Simulation summary

SrLaInTe3 (Imm2)
functional: HSE06
atomic volume: 37 Å^3/atom

stannous selenide (I4mm)
functional: r2SCAN+rVV10
atomic volume: 27 Å^3/atom
lab value: SnSe (Fm-3m): volume 27.27 Å³/atom (diffraction)

BaSrBiTaO6 (P21)
functional: HSE06
atomic volume: 16 Å^3/atom

K2Pt2B (I4cm)
functional: r2SCAN
atomic volume: 30 Å^3/atom

TiCo2Rh (P4/mmm)
functional: r2SCAN
atomic volume: 13 Å^3/atom

bismuth tellurium iodide (P3m1)
functional: HSE06+D3
atomic volume: 36 Å^3/atom

lithium tetrahydridoborate (I-4)
functional: r2SCAN+rVV10
atomic volume: 8 Å^3/atom

BiCdO2Cl (P21/m)
functional: r2SCAN
atomic volume: 19 Å^3/atom
lab value: volume 18.65 Å³/atom (293 K, diffraction)